DFT results

- Ag3PS4 in Pmn21, +1% biaxial strain in the (001) plane: DFT-LDA atomic volume 20.0 Å^3/atom [experiment: unstrained Ag3PS4 (Pmn21): volume 21.32 Å³/atom (diffraction)]
- Mg₂Sc₂MoWO₈ in C2/m, no. 12: GGA-PBEsol (remark: not the ground state) atomic volume 11.4 Å^3/atom